Simulation summary

We ran WC on cubic aluminium phosphide and found that its K_0 is 84 GPa. Experimentally, it has a bulk modulus of 95 GPa.
When ordered HgS0.5Se0.5 in No. 156 is calculated with PET-MAD-S 1.6 (machine-learned potential), the K_0 is 50 GPa.
We ran MACE-MPA-0 (machine-learned potential) on Sc2GeSiO7 in No. 8 and found that its K_0 is 148 GPa.
When Li2MgBi in P4/mmm is calculated with PBEsol, the K_0 is 34 GPa.
When CdPb3S2Se2 in No. 139 is calculated with PBEsol, the K_0 is 59 GPa.
When In2CS in No. 156 is calculated with PBEsol, the K_0 is 75 GPa.
When Cd2Mg3ZnO6 in No. 1 is calculated with MACE-MPA-0 (machine-learned potential), the K_0 is 95 GPa.
When ordered ScTa0.5Nb0.5O4 in No. 71 is calculated with SevenNet-0 (machine-learned potential), the K_0 is 179 GPa.
We ran PET-OMat-S (machine-learned potential) on WMoAl10 in P312 and found that its K_0 is 143 GPa.
When Zr2TiSi3O12 in No. 3 is calculated with MACE-MPA-0 (machine-learned potential), the K_0 is 55 GPa.
We ran PBE on cubic STO and found that its K_0 is 170 GPa. As measured, SrTiO3 (Pm-3m) has a bulk modulus of 174 GPa.
When cubic barium tin oxide in No. 221 is calculated with MACE-MPA-0+D3(BJ) (machine-learned potential), the K_0 is 140 GPa. Experimentally, it has a bulk modulus of 145.8 GPa (polycrystal, 95% dense, ultrasonic pulse-echo).
When CoNiGeSi in No. 31 is calculated with PET-OMat-S (machine-learned potential), the K_0 is 161 GPa.
We ran PET-MAD-S 1.6 (machine-learned potential) on NbMoN2 in No. 187 and found that its K_0 is 256 GPa.
When Nb2Cr2CN in No. 11 is calculated with MACE-MPA-0 (machine-learned potential), the K_0 is 300 GPa.
When ordered AuBr0.25Cl0.75 in No. 44 is calculated with PBE+D3(BJ), the K_0 is 20 GPa.
When Li4BaSe2I2 in No. 123 is calculated with SevenNet-l3i5 (machine-learned potential), the K_0 is 20 GPa.
We ran GFN1-xTB (tight binding) on Al6As5P in No. 8 and found that its K_0 is 68 GPa.
When ordered Cs0.25K0.75Cl in No. 221 is calculated with PET-MAD-S 1.6 (machine-learned potential), the K_0 is 17 GPa.
We ran revPBE+D3(BJ) on ordered Mg0.5Cd0.5In2O4 in No. 216 and found that its K_0 is 130 GPa.
When zinc-blende indium(III) nitride is calculated with SevenNet-l3i5 (machine-learned potential), the K_0 is 126 GPa. Experiment gives InN (wurtzite, P63mc) a bulk modulus of 139 GPa (from measured elastic constants).
We ran rev-vdW-DF2 on AsP in No. 160 and found that its K_0 is 56 GPa.
We ran PET-OMat-S (machine-learned potential) on YAlSc4N6 in No. 8 and found that its K_0 is 184 GPa.
When MnFeCo6Si8 in R3 is calculated with PET-OMat-S (machine-learned potential), the K_0 is 213 GPa.